- β-NaFeO2-type zinc germanium nitride: HSE06+D3 computed electronic band gap 3.44 eV; vs measured: band gap = 3.2 eV (powder, diffuse reflectance at room temperature)
- Pb2VO2(SeO3)2Cl (P21), on the r2SCAN structure: LC-ωPBE computed electronic band gap 7.53 eV; vs measured: Pb2VO2(SeO3)2Cl (monoclinic): band gap = 2.41 eV
- antifluorite rubidium sulfide (#225): optB86b-vdW computed electronic band gap 1.91 eV
- K2CuIn3Se6 (C2/c), on the r2SCAN+rVV10 structure: LC-ωPBE computed electronic band gap 6.44 eV